{"formula": "Li4NiHg2Sn", "sg": "R3m, no. 160", "case": "-0.8% uniaxial strain along [0001]", "xc": "DFT-PBEsol", "electronic DOS in a window of about ±0.2 eV centered on the Fermi energy [states/eV per atom]": 0.332, "ΔE vs. the undeformed cell [meV/atom]": 0.326, "uniaxial normal stress (compression negative) [GPa]": -0.754}
{"formula": "α-Co", "case": "-0.8% biaxial strain in the (0001) plane", "xc": "DFT-PBE", "electronic DOS in a window of about ±0.2 eV centered on the Fermi energy [states/eV per atom]": 0.888, "mean Fermi speed [10⁵ m/s]": 3.388, "spin polarization P close to the Fermi level [%]": -64.75, "largest atomic spin magnetic moment [Bohr magnetons]": 1.655, "ΔE vs. the undeformed cell [meV/atom]": 2.053, "average in-plane normal stress (+ tensile, − compressive) [GPa]": -4.008, "experiment": "unstrained Co (P63/mmc): ordered moment 1.71 μB (powder, for Co)"}
{"formula": "NiAl3", "sg": "R-3m, no. 166", "xc": "rSCAN", "electronic DOS in a window of about ±0.2 eV centered on the Fermi energy [states/eV per atom]": 0.280, "mean Fermi speed [10⁵ m/s]": 7.303}
{"formula": "Mo3CrN4", "sg": "P-3m1, no. 164", "case": "+1.6% uniaxial strain along [1-100]", "xc": "DFT-PBE", "electronic DOS in a window of about ±0.2 eV centered on the Fermi energy [states/eV per atom]": 0.580}